Computed values

According to DFT-PBE, trigonal HfNbSi (P3m1, no. 156) has an electronic density of states near the Fermi level (within about 0.2 eV) of 0.652 states/eV per atom and an avg. Fermi velocity vF of 4.217 10⁵ m/s.
At the AM05 level, CsCl-type ScRu shows an electronic density of states near the Fermi level (within about 0.2 eV) of 0.907 states/eV per atom and an avg. Fermi velocity vF of 5.270 10⁵ m/s.
At the revPBE level, nickeline (nickel arsenide) (ε_biax = +2% in the (0001) plane) shows an electronic density of states near the Fermi level (within about 0.2 eV) of 0.702 states/eV per atom, an avg. Fermi velocity vF of 4.829 10⁵ m/s, an energy relative to the unstrained structure of 6.755 meV/atom and a mean in-plane stress (negative in compression) of 3.581 GPa.
At the DFT-r2SCAN level, tetragonal YC2 (I4/mmm) (-3% uniaxial strain along [001]) shows an electronic density of states near the Fermi level (within about 0.2 eV) of 0.231 states/eV per atom, an avg. Fermi velocity vF of 10.09 10⁵ m/s, a Drude ħω_p (rms average over x, y and z) of 7.168 eV, an intraband plasma energy for polarisation parallel to the basal plane of 6.444 eV, a c-axis Drude plasma frequency of 8.431 eV and a (ρλ)_avg over directions of 10.35 10⁻¹⁶ Ω m².
At the PW91 level, cubic TaWTi2 (F-43m, no. 216) (in the TaWMo2 lattice) shows an electronic density of states near the Fermi level (within about 0.2 eV) of 1.603 states/eV per atom, an avg. Fermi velocity vF of 3.859 10⁵ m/s, a spin polarisation near the Fermi level of 0.02 % and a highest spin magnetic moment among all atomic sites of 0.383 μB.
At the DFT-PBEsol level, hcp thallium (under 0.5 GPa) shows an electronic density of states near the Fermi level (within about 0.2 eV) of 0.403 states/eV per atom, an avg. Fermi velocity vF of 11.83 10⁵ m/s, a GH of 6.60 GPa, an isotropic Young's modulus in the Voigt–Reuss–Hill (VRH) scheme of 18.75 GPa, an elastic stiffness constant C11 of 43.52 GPa and an elastic stiffness constant C12 of 37.70 GPa. Experiment gives Tl (P63/mmc) at ambient pressure a shear modulus of 2.67 GPa, a Young's modulus of 7.89 GPa, a C11 of 40.8 GPa (single crystal, 300 K) and a C12 of 35.4 GPa (single crystal, 300 K).
At the DFT-r2SCAN level, palladium shows an electronic density of states near the Fermi level (within about 0.2 eV) of 2.045 states/eV per atom, an avg. Fermi velocity vF of 2.923 10⁵ m/s, a Drude ħω_p (rms average over x, y and z) of 7.304 eV and a (ρλ)_avg over directions of 4.456 10⁻¹⁶ Ω m². In the lab, Pd (Fm-3m) shows a plasma energy of 6.5 eV (crystalline, Drude fit).
According to DFT-PBEsol, D022 NbAl3 (I4/mmm) has an electronic density of states near the Fermi level (within about 0.2 eV) of 0.133 states/eV per atom, a GH of 110.2 GPa, an isotropic Young's modulus in the Voigt–Reuss–Hill (VRH) scheme of 259.2 GPa, an elastic stiffness constant C11 of 257.1 GPa, an elastic stiffness constant C12 of 101.5 GPa and an elastic stiffness constant C13 of 50.23 GPa.
According to DFT-r2SCAN, B2 ruthenium aluminide (-3% biaxial (001) strain at constant perpendicular cell length) has an electronic density of states near the Fermi level (within about 0.2 eV) of 0.679 states/eV per atom, an avg. Fermi velocity vF of 6.279 10⁵ m/s, a Drude ħω_p (rms average over x, y and z) of 8.469 eV, an intraband plasma energy for polarisation parallel to the basal plane of 8.450 eV, a c-axis Drude plasma frequency of 8.507 eV and a (ρλ)_avg over directions of 5.334 10⁻¹⁶ Ω m².
At the DFT (LDA) level, bcc vanadium (under 12 GPa) shows an electronic density of states near the Fermi level (within about 0.2 eV) of 1.599 states/eV per atom, an avg. Fermi velocity vF of 4.461 10⁵ m/s, a GH of 25.42 GPa, an isotropic Young's modulus in the Voigt–Reuss–Hill (VRH) scheme of 73.79 GPa, an elastic stiffness constant C11 of 368.9 GPa and an elastic stiffness constant C12 of 194.3 GPa. In experiments on V (A2, Im-3m) at ambient pressure, the shear modulus is 46.7 GPa. In experiments on V (Im-3m) at ambient pressure, the C11 is 229 GPa (single crystal, 300 K) and the C12 is 120 GPa (298 K, ultrasonic pulse superposition). In experiments on V (bcc, Im-3m) at ambient pressure, the Young's modulus is 130 GPa.
According to optB88-vdW, B2 MgAg (Pm-3m, no. 221) (ε_biax = +2.4% in the (110) plane) has an electronic density of states near the Fermi level (within about 0.2 eV) of 0.285 states/eV per atom, an avg. Fermi velocity vF of 12.89 10⁵ m/s, a Drude ħω_p (rms average over x, y and z) of 8.477 eV, a (ρλ)_avg over directions of 9.297 10⁻¹⁶ Ω m² and a mean in-plane stress (negative in compression) of 3.006 GPa.
According to DFT (LDA), trigonal NbMo2 (P-3m1, no. 164) has an electronic density of states near the Fermi level (within about 0.2 eV) of 0.534 states/eV per atom and an avg. Fermi velocity vF of 7.744 10⁵ m/s.
According to DFT-r2SCAN, AuIn2 (Fm-3m) (+0.8% biaxial strain in the (001) plane) has an electronic density of states near the Fermi level (within about 0.2 eV) of 0.332 states/eV per atom, an avg. Fermi velocity vF of 12.06 10⁵ m/s, an energy relative to the unstrained structure of 0.199 meV/atom and a mean in-plane stress (negative in compression) of 0.454 GPa.
According to DFT-PBEsol, hexagonal VNb2N3 (P-6m2, no. 187) (in the TaNb2N3 lattice) (remark: doubtful) has an electronic density of states near the Fermi level (within about 0.2 eV) of 0.136 states/eV per atom.
At the DFT-PBE level, trigonal TaMoN (P3m1, no. 156) (in the HfMoN lattice) shows an electronic density of states near the Fermi level (within about 0.2 eV) of 0.676 states/eV per atom and an avg. Fermi velocity vF of 5.033 10⁵ m/s.
At the revPBE level, cubic TaAg3 (Pm-3m, no. 221) shows an electronic density of states near the Fermi level (within about 0.2 eV) of 1.782 states/eV per atom and an avg. Fermi velocity vF of 2.206 10⁵ m/s.
At the DFT-PBEsol level, B1 zirconium carbide (ε_biax = +0.75% in the (001) plane) shows an electronic density of states near the Fermi level (within about 0.2 eV) of 0.154 states/eV per atom, an avg. Fermi velocity vF of 5.529 10⁵ m/s, a Drude ħω_p (rms average over x, y and z) of 3.188 eV, an intraband plasma energy for polarisation parallel to the basal plane of 3.213 eV, a (ρλ)_avg over directions of 31.18 10⁻¹⁶ Ω m² and a ρλ figure of merit for basal-plane transport of 30.48 10⁻¹⁶ Ω m².
According to PBEsol+SOC, LuAl2 (Fd-3m) (on the lattice of LaAl2) has an electronic density of states near the Fermi level (within about 0.2 eV) of 0.613 states/eV per atom.
At the DFT-PBE level, α-MoB2 (P6/mmm) (at 8 GPa) shows an electronic density of states near the Fermi level (within about 0.2 eV) of 0.485 states/eV per atom and an avg. Fermi velocity vF of 6.533 10⁵ m/s.
According to WC, hexagonal VNb3N4 (P-6m2, no. 187) (in the VW3N4 lattice) has an electronic density of states near the Fermi level (within about 0.2 eV) of 0.127 states/eV per atom.
According to r2SCAN+rVV10, trigonal discandium carbide (P-3m1, no. 164) (in the Ta2C lattice) has an electronic density of states near the Fermi level (within about 0.2 eV) of 0.806 states/eV per atom and an avg. Fermi velocity vF of 2.025 10⁵ m/s.
According to DFT-r2SCAN, LuCu2Si2 (I4/mmm) (on the lattice of CaCu2Si2) has an electronic density of states near the Fermi level (within about 0.2 eV) of 0.230 states/eV per atom, a Drude ħω_p (rms average over x, y and z) of 5.183 eV, an intraband plasma energy for polarisation parallel to the basal plane of 5.136 eV, a c-axis Drude plasma frequency of 5.277 eV, a (ρλ)_avg over directions of 15.83 10⁻¹⁶ Ω m² and a ρλ figure of merit for basal-plane transport of 17.18 10⁻¹⁶ Ω m².
At the PBEsol+SOC level, TiAl3-type TaGa3 (ε_biax = -1.2% in the (001) plane) shows an electronic density of states near the Fermi level (within about 0.2 eV) of 0.183 states/eV per atom and an avg. Fermi velocity vF of 3.640 10⁵ m/s.
According to revPBE, RhAl3 (Pm-3m) has an electronic density of states near the Fermi level (within about 0.2 eV) of 0.310 states/eV per atom.
According to PBEsol+SOC, rock-salt LaTe (Fm-3m) has an electronic density of states near the Fermi level (within about 0.2 eV) of 0.675 states/eV per atom and an avg. Fermi velocity vF of 6.494 10⁵ m/s.
At the DFT-PBE level, tetragonal TaGeSi (P4/nmm, no. 129) (in the WGeSi lattice) shows an electronic density of states near the Fermi level (within about 0.2 eV) of 0.257 states/eV per atom.
At the DFT-r2SCAN level, cubic scandium monosulfide (Fm-3m, no. 225) (in the YS lattice) shows an electronic density of states near the Fermi level (within about 0.2 eV) of 0.679 states/eV per atom, an avg. Fermi velocity vF of 6.005 10⁵ m/s, a Drude ħω_p (rms average over x, y and z) of 5.659 eV and a (ρλ)_avg over directions of 9.721 10⁻¹⁶ Ω m².
According to DFT-PBEsol, Ti (Fm-3m) has an electronic density of states near the Fermi level (within about 0.2 eV) of 1.651 states/eV per atom, an avg. Fermi velocity vF of 3.551 10⁵ m/s, a GH of 37.45 GPa, an isotropic Young's modulus in the Voigt–Reuss–Hill (VRH) scheme of 101.3 GPa, an elastic stiffness constant C11 of 140.0 GPa and an elastic stiffness constant C12 of 102.4 GPa. When Ti (P63/mmc) is measured, the shear modulus is 42 GPa (293 K) and the Young's modulus is 115.7 GPa (isotropic).
According to DFT-PBE, β-lithium aluminide (ε_biax = -2% in the (001) plane) has an electronic density of states near the Fermi level (within about 0.2 eV) of 0.176 states/eV per atom, an avg. Fermi velocity vF of 5.714 10⁵ m/s, a Drude ħω_p (rms average over x, y and z) of 3.124 eV, an intraband plasma energy for polarisation parallel to the basal plane of 2.998 eV, a c-axis Drude plasma frequency of 3.362 eV and a (ρλ)_avg over directions of 31.83 10⁻¹⁶ Ω m².
According to DFT-r2SCAN, rutile ruthenium dioxide ([001] axis strained uniaxially by -0.5%) has an electronic density of states near the Fermi level (within about 0.2 eV) of 0.492 states/eV per atom, a Drude ħω_p (rms average over x, y and z) of 3.427 eV, an intraband plasma energy for polarisation parallel to the basal plane of 3.466 eV, a c-axis Drude plasma frequency of 3.348 eV, a (ρλ)_avg over directions of 13.97 10⁻¹⁶ Ω m² and a ρλ figure of merit for basal-plane transport of 13.76 10⁻¹⁶ Ω m². Measurements on RuO2 (P42/mnm) find a plasma energy of 3.16 eV (in the basal plane, for light polarised along a, at 10 K and at room temperature, from optical reflectivity, on a single crystal). Measurements on unstrained RuO2 (P42/mnm) find a plasma energy of 5.22 eV (Drude term of Drude-Lorentz fit, bulk).
According to DFT-PBEsol, rhombohedral Sb (R-3m) (remark: doubtful) has an electronic density of states near the Fermi level (within about 0.2 eV) of 0.082 states/eV per atom and a ρλ along the c-axis of 87.53 10⁻¹⁶ Ω m².
At the DFT-PBE level, hexagonal boron phosphide (P-6m2, no. 187) shows an electronic density of states near the Fermi level (within about 0.2 eV) of 0.292 states/eV per atom and an avg. Fermi velocity vF of 14.54 10⁵ m/s.